Simulation summary

At the DFT-r2SCAN level, Zr6Ni15Si7 (R3m) (no spin) shows a cell volume per atom of 13.1 A^3/atom.
At the DFT-r2SCAN level, the (110) AcNiC2 surface (P4/nmm) (no spin) shows a work function of 2.28 eV.
According to DFT-r2SCAN, TmV31C31H (C2/m) (remark: 4f moments left out) has a net magnetic moment μ of 0.00 μ_B/atom.
At the r2SCAN+rVV10 level, Na5InC12(BH4)2 (P21/m) shows an area-weighted mean surface energy from the Wulff construction of 0.42 J m⁻², a percentage of total facet area from the dominant form in the equilibrium morphology of 78 %, an equilibrium crystal shape (ECS) flatness of 7.33, an elongation of the equilibrium crystal shape of 1.11, a sphericity of the equilibrium crystal shape of 0.49 and a formation energy at a particle size of 5 nm of -0.094 eV atom⁻¹.
According to DFT-r2SCAN, Pd2Bi (I4/mmm) has a ΔEf of -0.23 eV atom⁻¹.
According to DFT-HSE06, MgZnTa4O12 (Cmmm) has a net magnetic moment μ of 0.00 μ_B/atom.
According to r2SCAN+rVV10, Hf2TiGeO8 (I-4) has a cell volume per atom of 10.4 A^3/atom.
At the DFT-r2SCAN level, Fe2(TeO3)3 (Pnma) shows a largest local moment of 3.86 μB, a μ0M of 0.00 T and an energetic preference for ferromagnetism over the lowest-lying alternative ordering of -102.9 meV per magnetic atom. As measured, Fe2(TeO3)3 (phase not stated) has an ordered moment of 4.6 μB (for Fe, helical structure, plane normal along c, neutron diffraction).
At the r2SCAN+rVV10 level, NaTl2SbTe3 (P213) shows a net magnetic moment μ of 0.00 μ_B/atom.
According to DFT-r2SCAN, Gd2Al2Si3O12 (I41/acd) has a ΔEf of -3.28 eV atom⁻¹.
According to DFT-r2SCAN, Y3Ni8Ge8 (P4/mmm) has a bulk modulus B of 133 GPa.
At the r2SCAN+rVV10 level, α-LaS2 shows an area-weighted mean surface energy from the Wulff construction of 0.80 J m⁻², a percentage of total facet area from the dominant form in the equilibrium morphology of 33 %, an equilibrium crystal shape (ECS) flatness of 1.01, an elongation of the equilibrium crystal shape of 1.13, a sphericity of the equilibrium crystal shape of 0.91 and a formation energy at a particle size of 5 nm of -2.030 eV atom⁻¹.
At the DFT-r2SCAN level, the (01-12) LuCuO2 surface (R-3m) shows a VBM depth below vacuum of 4.71 eV.
According to DFT-r2SCAN, Zr5Ge3 (Pnma) has a cell volume per atom of 20.1 A^3/atom.
According to r2SCAN+rVV10, Ti2Al2C (P-3m1) has a ΔEf of -0.61 eV atom⁻¹.
At the DFT-r2SCAN level, a neutral N-site vacancy (VN) in Zn3ScN3 (P63/mmc) (N-rich) shows a ΔEf of 1.07 eV.
According to r2SCAN+rVV10, Ba3Cd2As2S2 (R-3m) has a net magnetic moment μ of 0.00 μ_B/atom.
At the DFT-HSE06 level, Ca3Cu12SnO16 (C2/m) shows a computed band gap Eg of 1.03 eV.
According to RPBE, the (001) Rb2Ag2PdTe3 surface (P21/m) (remark: on (001), next to Rb and Te) has a RPBE energy of O2 fragments coadsorbed on neighboring sites of -1.27 eV.
According to DFT-r2SCAN, cubic ThP2O7 has a bulk modulus B of 114 GPa.
According to the study of a defect (r2SCAN+rVV10, along one configuration coordinate), a Si substitutional on P (SiP) in In2GaAlP4 (Pc) has a room-temperature spectral width of the acceptor emission of 0.17 eV.
At the the Hubbard-I limit (on PBEsol, with multiplets scaled to measurement) level, orthorhombic perovskite NdGaO3 shows a valence of the f ion in the Hubbard-I limit of 3 and an energy cost of promoting an electron from the occupied bands into the f states within Hubbard-I of 5.4 eV.
According to r2SCAN+U, Ca10CoCr9O38(O2) (C2) has a cell volume per atom of 13.7 A^3/atom.
According to DFT-r2SCAN, Mg2PtCu3 (R-3m) has a cell volume per atom of 14.7 A^3/atom.
According to RPBE, the (001) MoNi3 surface (Pmmn) has a ΔE_ads of undissociated N2 at the RPBE level of -0.25 eV.
According to DFT-r2SCAN, a neutral O-site vacancy (VO) in Ba2MnTiO6 (R3m) has a total magnetic moment change ΔM upon vacancy formation of 0.00 μB.
At the r2SCAN+rVV10 level, YFe2 (P-3m1) shows a cell volume per atom of 18.3 A^3/atom.
At the an estimate of Ce³⁺'s light (r2SCAN+U ΔSCF and a learned potential's force constants) level, Ca2SnBr6 (R-3m) shows an estimated Ce³⁺ Stokes shift of 0.08 eV and an estimated bandwidth of each component of the Ce³⁺ emission doublet at 300 K of 107 meV.
According to LAK, Sr18Zn35Si3P34 (P3m1) has a cell volume per atom of 21.3 A^3/atom.
At the DFT-HSE06 level, Ca3V12O29(BO3) (P1) shows a cell volume per atom of 13.5 A^3/atom.
At the DFT-r2SCAN level, NiPtAl (P-62m) shows a modulus of rigidity (G) of 80 GPa and a Young's modulus of 212 GPa.
According to DFT-r2SCAN, Bi2Sb3As3O12 (P-1) has a mass per unit volume of 5.89 g/cm3, an energy relative to competing phases of 15 meV/atom and a cohesive energy per atom of 4.09 eV atom⁻¹.